At the r2SCAN level, Cs₃NaTe (No. 221) shows a theoretical E_gap of 0.52 eV.

At the LDA level, W₂SiC (No. 44) (remark: doubtful: it includes the strain energy of another functional's geometry) shows a formation energy of 0.22 eV atom⁻¹.

At the HISS+SOC level, CaAgCuSi₂ (No. 22) shows a theoretical E_gap of 0.00 eV.

At the HSE06 level, Cs2TiF6 (Fm-3m) shows a lattice parameter a of 9.156 Å, a volumetric mass density of 3.701 g/cm3 and a mean distance to the closest neighbouring atom of 2.181 Å. In the lab, it shows a = 8.96 Å (cubic, X-ray diffraction). In the lab, Cs2TiF6 (P-3m1) shows a density of 4.1 g/cm³.

According to HSE06, Cu3Au-type VIr₃ (9 GPa) has a cell volume per atom of 13.3 A^3/atom. When VIr3 (Pm-3m) at ambient pressure is measured, the volume is 13.85 Å³/atom (diffraction).

According to MACE-MPA-0 (machine-learned potential), Na2AgAuS2 (P-6m2) (remark: doubtful: the cell is unstable against strain in DFT) has a bulk modulus of 38 GPa.

At the BEEF-vdW level, Li₂InAlSeS₃ (No. 1) ((001)-plane biaxial strain: -0.8%) shows a theoretical E_gap of 2.63 eV.

At the PET-OMat-S (machine-learned potential) level, rutile SnO₂ (No. 136) (15 GPa) shows a cell volume per atom of 11.7 A^3/atom. In experiments on SnO2 (P42/mnm) at ambient pressure, the volume is 11.97 Å³/atom (diffraction).

At the PBEsol level, Cd4HgS3Te2 (R3m) shows a G_Hill of 14.96 GPa, an isotropic Young's modulus in the Voigt–Reuss–Hill (VRH) scheme of 40.82 GPa, a c11 of 74.66 GPa, a c12 of 39.87 GPa, a c13 of 35.04 GPa and a c33 of 82.26 GPa.

According to r2SCAN, HgZn2Sn2Te5 (Imm2) (remark: doubtful) has an electronic DOS in a window of about ±0.2 eV centered on the Fermi energy of 0.255 states/eV per atom.

According to PET-OMat-S (machine-learned potential), SrMg₂Zn₂Ga₂ (No. 166) has a G_Hill of 31.82 GPa, an isotropic Young's modulus in the Voigt–Reuss–Hill (VRH) scheme of 76.82 GPa, a c11 of 104.0 GPa, a c12 of 27.11 GPa, a c13 of 18.61 GPa and a c33 of 67.49 GPa.

At the r2SCAN+D3(BJ) level, 2H-WSe₂ (1.5 GPa) shows a lattice parameter a of 3.284 Å, a unit-cell parameter c of 12.81 Å, a volumetric mass density of 9.491 g/cm3, a mean distance to the closest neighbouring atom of 2.525 Å, a shortest bond length from Se to its first coordination sphere of 2.525 Å and a longest Se–X distance (X = first-shell neighbor) of 2.525 Å. Measurements on WSe2 (P63/mmc) at ambient pressure find a = 3.277, c = 12.947 Å (X-ray diffraction) and a density of 9.2 g/cm³.